At the AM05 level, SrAs2Se3S in P1 (remark: doubtful: it includes the strain energy of another functional's geometry) shows an enthalpy of mixing ΔH$_{mix}$ from the P1 end members SrAs$_{2}$S$_{4}$ and SrAs$_{2}$Se$_{4}$ of -9.069 meV atom⁻¹. At the PBEsol level, AuBaLaS$_{3}$ in Cmcm shows a hole eff. mass (directional harmonic avg.) of 0.540 m₀, a G$_{VRH}$ of 19.44 GPa, a Young's modulus E in the Hill approximation of 51.95 GPa, a Voigt-Reuss-Hill Poisson ratio ν$_{VRH}$ of 0.336 and a longitudinal wave speed c$_{L}$ in a polycrystal of 3.526 km/s. According to PET-MAD-S 1.6+D3(BJ) (machine-learned potential), As$_{6}$BGa$_{4}$In in P3m1 (remark: without LO-TO splitting) has a top zone-centre optical mode of 628 cm-1. At the HSE06+BSE level, Cs2YAgBr6 in Fm-3m shows a binding energy of the first direct exciton of 1.093 eV and a refractive index at 589 nm including excitonic effects of 2.003. At the PBEsol level, NbNi$_{3}$ in Pmmn (-0.8% equibiaxial strain in (010)) shows a cell volume per atom of 11.8 A^3/atom. In the lab, unstrained NbNi3 (Pmmn) shows a volume of 12.44 Å³/atom (diffraction). According to PET-OMAD-S (machine-learned potential), Ga$_{2}$GeZr in I4/mmm has a cell volume per atom of 17.0 A^3/atom. According to vdW-DF-cx, MoS$_{2}$Se$_{6}$TiW$_{2}$ in Pmm2 has a calculated band gap of 0.00 eV. According to PBEsol, CRuTiW in P$\bar{6}$m2 has an E$_{f}$ of -0.38 eV per atom. According to PBEsol, CuNi$_{2}$W in P4/mmm has an E$_{f}$ of -0.01 eV per atom. According to HISS, CuTa$_{2}$ in P2$_{1}$/m has a density of states within about 0.2 eV of the Fermi energy of 0.575 states/eV per atom. According to GW (G0W0@HSE06), Hf$_{3}$O$_{8}$Sr$_{2}$ in C2/m (external pressure of 3 GPa) has a calculated band gap of 6.72 eV. According to AFQMC, Sr2AlAsO6 in Fm-3m has an atomization energy per atom of 5.391 eV per atom.